First-principles data

wurtzite cadmium sulphide [P6$_3$mc] by GGA-PBEsol -> isotropic shear modulus μ (Hill approximation) 17.32 GPa, modulus of elasticity (Hill average) 47.51 GPa, second-order elastic constant C$_{11}$ 86.01 GPa, second-order elastic constant C$_{12}$ 52.70 GPa, second-order elastic constant C$_{13}$ 45.39 GPa [experimental value: shear modulus = 15 GPa, Young's modulus = 45 GPa, C11 = 84.2 GPa (hexagonal (6mm), single crystal), C12 = 54 GPa, C13 = 45.67 GPa (hexagonal, single crystal, 298 K)]
RbGaTe2 [P63/mmc] by MACE-MPA-0 (machine-learned potential) -> isotropic shear modulus μ (Hill approximation) 13.73 GPa, modulus of elasticity (Hill average) 35.29 GPa, second-order elastic constant C$_{11}$ 42.24 GPa, second-order elastic constant C$_{12}$ 21.91 GPa, second-order elastic constant C$_{13}$ 14.98 GPa, second-order elastic constant C$_{33}$ 58.56 GPa
MgCu2-type SrAl$_2$ by GGA-PBE -> isotropic shear modulus μ (Hill approximation) 37.49 GPa, modulus of elasticity (Hill average) 89.22 GPa, second-order elastic constant C$_{11}$ 94.84 GPa, second-order elastic constant C$_{12}$ 24.49 GPa, second-order elastic constant C$_{44}$ 39.12 GPa, ν$_{VRH}$ 0.190
SnGeS$_2$ [R$\bar{3}$m] by SevenNet-l3i5 (machine-learned potential) -> isotropic shear modulus μ (Hill approximation) 28.23 GPa, modulus of elasticity (Hill average) 73.04 GPa, second-order elastic constant C$_{11}$ 93.61 GPa, second-order elastic constant C$_{12}$ 34.78 GPa, second-order elastic constant C$_{13}$ 47.84 GPa, second-order elastic constant C$_{33}$ 82.66 GPa
cubic mercury(II) fluoride, with the lattice vectors of CdF$_2$ by LDA+U -> isotropic shear modulus μ (Hill approximation) 25.70 GPa, modulus of elasticity (Hill average) 73.61 GPa, second-order elastic constant C$_{11}$ 229.8 GPa, second-order elastic constant C$_{12}$ 157.0 GPa, second-order elastic constant C$_{44}$ 20.29 GPa
β-copper mercury iodide [I$\bar{4}$2m] by LDA -> isotropic shear modulus μ (Hill approximation) 10.22 GPa, modulus of elasticity (Hill average) 27.98 GPa, second-order elastic constant C$_{11}$ 48.75 GPa, second-order elastic constant C$_{12}$ 37.67 GPa, second-order elastic constant C$_{13}$ 30.52 GPa
GeSi2 [Imma] by GFN1-xTB (tight binding) -> isotropic shear modulus μ (Hill approximation) 42.43 GPa, modulus of elasticity (Hill average) 108.4 GPa
Ag$_8$SeS$_3$ [Pm$\bar{3}$m] by GGA-PBE (remark: doubtful) -> isotropic shear modulus μ (Hill approximation) 7.43 GPa, modulus of elasticity (Hill average) 21.44 GPa, second-order elastic constant C$_{11}$ 67.12 GPa, second-order elastic constant C$_{12}$ 60.60 GPa, second-order elastic constant C$_{44}$ 12.77 GPa, ν$_{VRH}$ 0.443
indium gallium aluminum sulfide (In$_2$GaAlS$_6$) [R3] by MACE-MPA-0 (machine-learned potential) -> isotropic shear modulus μ (Hill approximation) 26.06 GPa, modulus of elasticity (Hill average) 70.55 GPa, second-order elastic constant C$_{11}$ 127.3 GPa, second-order elastic constant C$_{12}$ 72.38 GPa, second-order elastic constant C$_{13}$ 49.01 GPa, second-order elastic constant C$_{33}$ 128.3 GPa
yttrium scandium indium nitride (Y$_3$Sc$_2$InN$_6$) [P3m1] by GGA-PBEsol -> isotropic shear modulus μ (Hill approximation) 117.6 GPa, modulus of elasticity (Hill average) 290.6 GPa, second-order elastic constant C$_{11}$ 352.4 GPa, second-order elastic constant C$_{12}$ 105.1 GPa, second-order elastic constant C$_{13}$ 94.74 GPa
hafnium niobium nitride (HfNbN$_2$) [P4/mmm] by MACE-MPA-0 (machine-learned potential) -> isotropic shear modulus μ (Hill approximation) 93.86 GPa, modulus of elasticity (Hill average) 254.5 GPa, second-order elastic constant C$_{11}$ 416.9 GPa, second-order elastic constant C$_{12}$ 292.3 GPa, second-order elastic constant C$_{13}$ 169.5 GPa, second-order elastic constant C$_{33}$ 546.1 GPa
SnS [Fm-3m], on the lattice of PbS by GGA-PBEsol -> isotropic shear modulus μ (Hill approximation) 29.60 GPa, modulus of elasticity (Hill average) 72.52 GPa, second-order elastic constant C$_{11}$ 107.8 GPa, second-order elastic constant C$_{12}$ 12.05 GPa, second-order elastic constant C$_{44}$ 21.23 GPa [experimental value: unstrained SnS (Pnma): shear modulus = 23.11 GPa (polycrystal, 97% dense, ultrasonic speeds), Young's modulus = 39.6 GPa (ultrasonic pulse echo)]